Calculated properties

We ran MACE-MPA-0 (machine-learned potential) on PdSn3 (No. 59) and found that its average volume per atom is 24 A^3/atom. As measured, PdSn3 (Cmce) has a volume of 22.60 Å³/atom (diffraction). When Ti3Pt2NiGe3 (P3m1) is calculated with r2SCAN-L, the average volume per atom is 17 A^3/atom.